[PBE] ordered Cd₀.₅Zn₀.₅Se₀.₂₅Te₀.₇₅ (R3m), (11-20) facet, 4.4 Å thick: EA = 3.48 eV
[rev-vdW-DF2] 2H-WTe2 (P63/mmc), sheet, 4 layers: EA = 3.96 eV
[LDA] rocksalt MgO, (001) facet, 12.7 Å thick: EA = 1.70 eV; vs experimental value: MgO (Fm-3m): electron affinity = 0.85 eV
[LDA] reidite (ZrSiO₄) (I4₁/a), (001) facet, 7.8 Å thick: EA = 3.61 eV
[LDA] AlN (F-43m), (110) facet, 4.6 Å thick: EA = 3.68 eV; vs experimental value: AlN (wurtzite, P63mc): electron affinity = 1.9 eV (298 K)
[HSE06@PBE] zinc-blende CdTe (F-43m), (110) surface, 11.7 Å film: EA = 3.79 eV; vs experimental value: CdTe (F-43m): electron affinity = 4.28 eV
[r2SCAN+D3(BJ)] 2H-WSSe (P6₃mc), freestanding sheet, 1 monolayer (remark: doubtful): EA = 3.43 eV
[HSE06@PBE] wurtzite ZnSe (P6₃mc), (10-10) facet, 3.5 Å thick: EA = 3.12 eV; vs experimental value: ZnSe (F-43m): electron affinity = 3.9 eV
[HSEsol] PdPtS2 (P2/m), (100) surface, 9.2 Å film: EA = 5.13 eV
[HSE06] TiO₂ (P6₂22), (11-20) facet, 9.5 Å thick: EA = 3.74 eV; vs experimental value: TiO2 (phase not stated): electron affinity = 4.1 eV (from conduction band minimum versus vacuum)
[HSE06] TlI, freestanding sheet: EA = 2.33 eV
[PBEsol] ordered Sc₀.₅Al₀.₅N (P3m1), (11-20) facet, 5.0 Å thick: EA = 2.59 eV
[revPBE+D3(BJ)] Sn2S3Te (Imm2), (110) surface, 10.9 Å film: EA = 5.23 eV
[PBEsol] Sc2InGaO6 (P-3m1), (10-10) surface, 11.7 Å film: EA = 3.40 eV
[PBE] ferroelectric LiTaO3 (R3c), (11-20) surface, 7.7 Å film: EA = 3.86 eV
[LDA] ilmenite-type MgGeO3 (R-3), (0001) surface, 4.6 Å film: EA = 1.63 eV